{"formula": "F8GeSr2", "sg": "C2/m", "xc": "M08-HX", "calculated lowest direct bandgap [eV]": 10.86}
{"formula": "BaZrO3", "sg": "I4/mcm", "case": "+6.75% shear strain between [100] and [001]", "expt.": "unstrained BaZrO3 (cubic perovskite, Pm-3m): smallest direct gap 4.89 eV (UV-visible transmittance)", "xc": "DD-r2SCANH", "calculated lowest direct bandgap [eV]": 5.307, "optical transition energy (median) [eV]": 10.70}
{"formula": "orthorhombic GeS", "sg": "Pnma", "case": "+1.8% shear strain between [100] and [010]", "expt.": "unstrained GeS (Pnma): smallest direct gap 1.7 eV (single crystal, 20 K, photoreflectance)", "xc": "PBEsol0", "calculated lowest direct bandgap [eV]": 2.397}
{"formula": "HfPt2S8Sn", "sg": "P2/m", "case": "-1% isotropic strain within the (001) plane", "xc": "HISS+SOC", "calculated lowest direct bandgap [eV]": 2.006}
{"formula": "C18H4Cl4As4S4", "sg": "P-1", "case": "[001] axis strained uniaxially by -1.5%", "xc": "r2SCAN+D3(BJ)", "calculated lowest direct bandgap [eV]": 0.948}
{"formula": "C12H8AuN5O3", "sg": "C2", "case": "-0.75% isotropic strain within the (001) plane", "xc": "r2SCANh", "calculated lowest direct bandgap [eV]": 2.242}
{"formula": "CdHg2Te5Zn2", "sg": "R3m", "xc": "LDA", "remark": "doubtful: the gap is so narrow that the bands may be crossed or inverted", "calculated lowest direct bandgap [eV]": 0.057}
{"formula": "CdI2O2Sn2", "sg": "C2/m", "case": "fixed CdSn2O2Br2 cell", "xc": "vdW-DF3-opt2", "calculated lowest direct bandgap [eV]": 1.565}
{"formula": "AlH6Lu", "sg": "R-3m", "case": "at 8 GPa", "xc": "HSE06", "calculated lowest direct bandgap [eV]": 3.825}
{"formula": "alpha-cristobalite O2Si", "sg": "P4_12_12", "expt.": "O2Si (P42/mnm): optical gap 8.75 eV (single crystal, 290 K, optical absorption threshold)", "xc": "LDA", "calculated lowest direct bandgap [eV]": 5.409}
{"formula": "C2H6Zn", "sg": "P2_1/c", "xc": "DD-RSH-CAM", "calculated lowest direct bandgap [eV]": 7.413}
{"formula": "alpha-Mg2O7V2", "xc": "r2SCAN+D3(BJ)-ATM", "calculated lowest direct bandgap [eV]": 3.583}